formula  symmetry  lab value  theory  volume [Å³/atom]
HfVBi  I4/mmm  -  GGA-PBEsol  21
Mg-In compound Mg₈In₃  C2/m  -  r²SCAN  22
cadmium lead phosphide (CdPbP₂)  I-42d  -  optB88-vdW  28
barium hexafluorosilicate  Fm-3m  BaSiF6 (R-3m): volume = 13.08 Å³/atom (diffraction)  HSE  20
Pd-Ni compound PdNi₄  C2/m  -  PET-OMat-S (machine-learned potential)  12
cesium ytterbium sulfide (CsYbS₂)  R-3m  -  GGA-PBEsol  27
VCo  Pm-3m  -  r²SCAN  12
Sc₅BiSb₃Te  Cm  -  r²SCAN  26